Within r2SCAN, BiTeSe in #12 is found to have a calculated band gap of 0.7 eV.

Measurements on CoNbO4 (C2/m) find a volume of 11.76 Å³/atom (diffraction). Within r2SCAN+rVV10, CoNbO4 in C2/m is found to have an average volume per atom of 12 A^3/atom.

The (11-21) surface of Ti6O in #162 was studied in r2SCAN, where its surface energy γ equals 2.3 J m⁻².

The (110) surface of BeCdSn2P4 in #82 was studied in band alignment in G0W0 (on r2SCAN's bands), where its E_vac − E_CBM (G0W0, most stable face) equals 4.30 eV.

Within r2SCAN, Mn5Fe5Ga2 in #8 is found to have a ΔEf of 0.0 eV per atom.

ordered Hf0.5Ti0.5TaB2 in #25 was studied in r2SCAN, where its ρ_calc equals 11.44 g/cc, its formation energy ΔEcp relative to the most competing phases equals 27 meV/atom, its cohesive energy Ec equals 7.32 eV per atom and its electronic density of states at the Fermi level N(EF) equals 0.41 per eV per atom.

The (221) surface of Ni3RhSi8 in Pm-3m (no spin) was studied in RPBE, where its surface energy γ equals 1.0 J m⁻².

Within r2SCAN, LaRhGa3 in I4mm is found to have a ρ_calc of 7.57 g/cc, a formation energy ΔEcp relative to the most competing phases of 52 meV/atom, a cohesive energy Ec of 4.35 eV per atom and an electronic density of states at the Fermi level N(EF) of 0.57 per eV per atom.

Within r2SCAN, the (100) surface of Sr7Pd24ZrO32 in #204 is found to have a surface energy γ of 1.8 J m⁻².

Within r2SCAN, Sc3AgN in C2/c is found to have a formation energy E_f of the most favorable swap defect between two different elements of 3.93 eV.

La35ScMo6O72 in #1 was studied in r2SCAN, where its ΔEf equals -3.4 eV per atom.

The point defect V_Te^{×} in defect chalcopyrite HgIn2Te4 (Te-rich) was studied in r2SCAN+rVV10, where its defect formation energy equals 1.8 eV.